Simulation summary

Within optB88-vdW, Pd2LaSb2 (P4/nmm) (+0.5% biaxial strain in the (100) plane) is found to have a V/N of 24.1 Å³ per atom.
Within DFT-PBEsol, orthorhombic Ba2SiO4 (Pnma) (at 1.5 GPa) is found to have a V/N of 15.3 Å³ per atom. Experiment gives Ba2SiO4 (Pnma) at ambient pressure a volume of 15.84 Å³/atom (diffraction).
Within DFT-PBEsol, AuBiS2 (P3m1) is found to have a V/N of 26.0 Å³ per atom.
Within PET-OMAD-S (machine-learned potential), Ga3PO7 (R3m) (+1% biaxial strain in the (0001) plane) is found to have a V/N of 11.3 Å³ per atom. As measured, unstrained Ga3PO7 (R3m) has a volume of 10.98 Å³/atom (293 K, diffraction).
SiWO5 (I4mm) was studied in DFT-PBE, where its V/N equals 15.0 Å³ per atom.
CdHF (F-43m) was studied in DFT (r2SCAN), where its V/N equals 12.4 Å³ per atom.
SnWO5 (Pmn21) (at 3 GPa) was studied in DFT (r2SCAN), where its V/N equals 13.8 Å³ per atom.
Within PET-OMat-S (machine-learned potential), LaAsP2 (C2/m) (-1.5% biaxial strain in the (010) plane) is found to have a V/N of 21.2 Å³ per atom.